DFT results

[PBE] intermetallic Sc₃CuRu₂ [P-3m1, #164]: atomic volume = 16.7 Å³ per atom
[PBE] γ-brass Zn₁₁Ir₂, Ni replacing Ir, substitution level 1/4 (remark: doubtful: it includes the strain energy of another functional's geometry): substitution energy E_sub = 0.01 eV
[AM05] SiSn [Cm, #8], (010) facet, 8.4-Å-thick slab passivated with hydrogen: ionization potential (IP) = 4.41 eV
[PBEsol] intermetallic PdRu₃ [Pm-3m, #221], (111) facet, 8.7 Å slab: surface energy = 2.46 J/m²
[PBEsol] gamma-copper monobromide [F-43m, #216], Mn replacing Cu, substitution level 1/16: substitution energy E_sub = 1.27 eV
[WC] D022-Ga₃Ti [I4/mmm, #139]: electronic density of states near the Fermi level (within about 0.2 eV) = 0.362 states/eV per atom, mean Fermi velocity ⟨vF⟩ = 5.497 10⁵ m/s
[PBE+D3(BJ)] In₄TeSeS₂ [Cm, #8], two-dimensional crystal, 1 layer thick (remark: doubtful): CBM depth below vacuum = 4.20 eV
[PBE] Hf4CN [Cmmm], (010) surface, 11.3 Å film: computed Eg = 0.00 eV
[PBEsol] intermetallic Ti₃Cu₂Al₂ [I4mm, #107]: electronic density of states near the Fermi level (within about 0.4 eV) = 0.691 states/eV per atom
[SevenNet-l3i5 (machine-learned potential)] AlIn₂NP₂ [P3m1, #156], neutral N-on-P antisite (next to 1 Al and 3 In), 24-atom supercell, referenced to the pure elements: formation energy = 0.32 eV
[PBEsol] MoPtNi [Imm2], (100) surface, 5.4 Å film: work function = 4.86 eV
[PBE] niobium monophosphide [I4₁md, #109], (100) facet, 10.0 Å slab (remark: doubtful: it includes the strain energy of another functional's geometry): surface energy = 2.64 J/m²
[PBEsol] Nb₂AsP [Imm2, #44]: electronic density of states near the Fermi level (within about 0.4 eV) = 0.275 states/eV per atom, Voigt–Reuss–Hill shear modulus = 107.8 GPa, E_Hill = 272.0 GPa, Poisson's ratio from the Hill-averaged bulk and shear moduli = 0.261
[r2SCAN] disilver sulfide [Cmcm, #63], (100) facet, 7.0 Å slab: ionization potential (IP) = 5.09 eV
[HSE06@PBE] yttrium gallium oxide (YGaO₃) [I4/mcm, #140]: computed Eg = 5.49 eV
[r2SCAN] Ge₂SiN₄ [Cc, #9], neutral N vacancy defect (site 2 of 4), supercell of 28 atoms: total spin moment ms of the cell = 1 Bohr magnetons, max. atomic spin moment ms = 0.096 Bohr magnetons
[PBEsol] lithium metatitanate [C2/c, #15], (010) facet, 4.3 Å slab: surface energy = 2.33 J/m²
[MACE-MPA-0 (machine-learned potential)] Fe2Co [R32], neutral Co vacancy, 24-atom cell, Fe-rich: formation energy = 1.94 eV
[r2SCAN] hexagonal nickel monoselenide, neutral Ni-on-Se antisite, supercell of 32 atoms: mean outward relaxation of the nearest neighbours around the defect = 0.005 Å, maximum host-atom displacement = 0.110 Å
[r²SCAN+D3(BJ)] W2Mo2S5Se3 [Cm], sheet, 1 layer: cleaving energy = 0.45 J/m²
[r2SCAN] cadmium zinc selenide (CdZnSe₂) [Pmc2₁, #26]: computed lowest direct bandgap = 1.350 eV; vs experimental value: CdZnSe2 (alloy, F-43m): band gap 2.1 eV (experimental value quoted from Adachi's 2009 compilation)
[LDA] intermetallic NiAgIn₃ [P3m1, #156], (11-20) facet, 4.6 Å slab: work function = 4.41 eV
[PBE0@PBE] Bi₃SbS₂Te₄ [Cm, #8], two-dimensional crystal, 1 layer thick: computed Eg = 1.98 eV
[WC] intermetallic CoAg [R-3m, #166], (11-20) facet, 8.1 Å slab: electronic density of states near the Fermi level (within about 0.2 eV) = 1.181 states/eV per atom, spin polarization P close to the Fermi level = -68.54 %, max. atomic spin moment ms = 1.891 Bohr magnetons
[PET-MAD-S 1.6 (machine-learned potential)] magnesium cadmium oxide (MgCd₃O₄) [Pm-3m, #221]: incompressibility = 148 GPa
[PBE] intermetallic PdNi [R-3m, #166], (10-10) facet, 5.4 Å slab: electronic density of states near the Fermi level (within about 0.2 eV) = 1.685 states/eV per atom, spin polarization P close to the Fermi level = -75.73 %, max. atomic spin moment ms = 0.917 Bohr magnetons
[PBEsol] hafnium nickel antimonide (HfNi₂Sb) [P6₃/mmc, #194], (10-10) facet, 7.2 Å slab: surface energy = 2.19 J/m²
[PBE] FeB-type TiSi [Pnma], (010) surface, 3.6 Å film (remark: doubtful: it includes the strain energy of another functional's geometry): surface energy = 1.95 J/m²
[PBE+D3(BJ)] SnSb₂Te₄, Tl replacing Sn in a sheet, in-plane εxx = εyy = +1%, 1/4 substitution: computed largest Eg near the Fermi energy = 0.488 eV, computed electronic gap between occupied and empty levels = 0.000 eV
[PBE] lithium zirconium nitride [P-3m1, #164], neutral Li vacancy defect, 45-atom supercell, referenced to the pure elements: formation energy = 2.18 eV
[PBEsol] zirconium tin sulfide (ZrSn₃S₈) [R-3m, #166], P replacing S (next to 3 Sn), substitution level 1/16: lattice parameter along the a axis = 7.365 Å, unit cell dimension c = 17.75 Å, mean distance between the dopant and its 3 nearest neighbours = 2.568 Å, relative variation of the volume per atom = 0.529 %
[vdW-DF-cx] intermetallic ThNi₂ [Fd-3m, #227], Au replacing Ni, substitution level 1/16: electronic density of states near the Fermi level (within about 0.4 eV) = 1.075 states/eV per atom